DFT results

Q: What does r2SCAN+D3(BJ) give for In2SeS [R3m]?
A: The calculated energy gap is 0.87 eV.

Task: estimate the PBE result for NiAgCu2 [R-3m] (remark: doubtful: it includes the strain energy of another functional's geometry).
Answer: E_form 0.15 eV per atom

Task: estimate the WC result for Rb2FBr [P4/mbm] (+1% uniaxial deformation along [100]).
Answer: cell volume per atom 29.7 Å³/atom

Q: What does PET-OMat-S (machine-learned potential) give for open-framework Si (Si24) [Cmcm] (-1.5% biaxial strain in the (001) plane)?
A: The E_strained − E_unstrained is 5.735 meV/atom and the direction-averaged in-plane stress σ_ip (positive for tension) is -2.814 GPa.

Task: estimate the PET-OMat-S (machine-learned potential) result for PdNi3Ge4 [Pm] (remark: without LO-TO splitting).
Answer: maximum zone-center phonon frequency (no LO-TO splitting) 263 cm⁻¹

Task: estimate the PET-OMAD-S (machine-learned potential) result for Cu2O [R-3m] (+2.4% uniaxial strain along [1-100]) (remark: without LO-TO splitting).
Answer: maximum zone-center phonon frequency (no LO-TO splitting) 715 cm⁻¹
Experimentally, unstrained Cu2O (cuprite, Pn-3m) has a highest zone-centre phonon of 605 cm⁻¹ (single crystal, infrared reflectance with Kramers-Kronig transformation).

Q: What does PBEsol give for CuPt-ordered GaP0.5As0.5 (with the lattice vectors of Al2PAs)?
A: The c33 is 152.6 GPa, the c44 is 42.02 GPa, the polycrystalline Poisson's ratio ν (Hill average) is 0.231, the longitudinal acoustic velocity (polycrystalline average) is 5.368 km s⁻¹, the S-wave velocity of the polycrystalline material is 3.173 km s⁻¹ and the θ_D from the mean sound velocity is 375.5 K.

Task: estimate the PBEsol result for rhombohedral bismuth iron oxide ((0001) plane strained biaxially by +3.6%) (remark: doubtful).
Answer: calculated energy gap 1.00 eV

Q: What does PBEsol give for carborundum [Pmm2] ((100) plane strained biaxially by +3%)?
A: The a-axis lattice constant is 2.758 angstrom, the b-axis length is 10.29 angstrom, the c is 4.655 angstrom, the ρ_calc is 3.023 g/cm³, the average nearest-neighbour interatomic distance is 1.804 angstrom and the min. Si–1NN distance is 1.834 angstrom.
Experiment gives unstrained SiC (2H wurtzite, P63mc) a density of 3.2 g/cm³ (single crystal, X-ray density, X-ray diffraction).

Q: What does HSE06@PBE give for SnSi2O6 [C2]?
A: The calculated energy gap is 5.23 eV.

Q: What does r²SCAN give for Mn3B2HfO8 [Pmc21]?
A: The net magnetization is 0.36 μ_B/atom.

Task: estimate the PET-OMat-S (machine-learned potential) result for SnGeO4 [Cmmm].
Answer: cell volume per atom 11.2 Å³/atom

Task: estimate the HSE06@PBE result for Li2Sn2O5 [Ccc2].
Answer: calculated min. direct gap 3.585 eV

Task: estimate the PBEsol result for Pt3Cu [Pmmm].
Answer: E_form -0.05 eV per atom

Task: estimate the PET-OMAD-S+D3(BJ) (machine-learned potential) result for MoSSe [P-6m2].
Answer: cell volume per atom 17.4 Å³/atom

Q: What does GFN1-xTB (tight binding) give for fcc elemental rhodium?
A: The polycrystalline shear modulus in the Voigt-Reuss-Hill approximation is 83.96 GPa, the modulus of elasticity (Hill average) is 219.9 GPa, the c11 is 296.6 GPa, the c12 is 140.0 GPa, the c44 is 87.93 GPa and the polycrystalline Poisson's ratio ν (Hill average) is 0.309.
Experimentally, it has a shear modulus of 149.19 GPa (298 K, average of experimental values), a Young's modulus of 378.54 GPa, a C11 of 412.6 GPa (single crystal, 300 K), a C12 of 194 GPa (fcc, 300 K), a C44 of 184 GPa (single crystal) and a Poisson's ratio of 0.26 (fcc, 298 K, annealed).

Q: What does PBEsol give for NiAs-type AlP [P63/mmc] (+1% biaxial strain in the (0001) plane)?
A: The calculated energy gap is 0.00 eV.
Experimentally, unstrained AlP (cubic, F-43m) has a band gap of 2.42 eV.

Q: What does PBE give for YSc2N3 [C2/m]?
A: The compression modulus is 181 GPa.

Q: What does PBE0@PBE give for fluorite-type mercury difluoride (at 5 GPa)?
A: The calculated energy gap is 3.73 eV.

Q: What does r²SCAN give for ScTaMgAs [Pmmn]?
A: The E_form is -0.16 eV per atom.

Q: What does r²SCAN give for RuPt [P-6m2] ((11-20)-plane biaxial strain: +3%, cell clamped out of plane)?
A: The average nearest-neighbour interatomic distance is 2.754 angstrom, the min. Pt–1NN distance is 2.754 angstrom and the d_max from Pt to its first coordination shell is 2.817 angstrom.

Task: estimate the WC result for cristobalite-type germanium(IV) oxide [P41212] (+1% uniaxial deformation along [110]).
Answer: cell volume per atom 15.1 Å³/atom
When unstrained GeO2 (P42/mnm) is measured, the volume is 9.26 Å³/atom (diffraction).

Task: estimate the PBE result for lanthanum silver oxysulfide [P3m1] ((0001) plane strained biaxially by -1.6%).
Answer: (0001) out-of-plane strain 0.509 %

Q: What does RPBE give for NbW3S8 [P-6m2] (remark: doubtful)?
A: The DOS near E_F (about ±0.4 eV) is 0.185 states/eV per atom.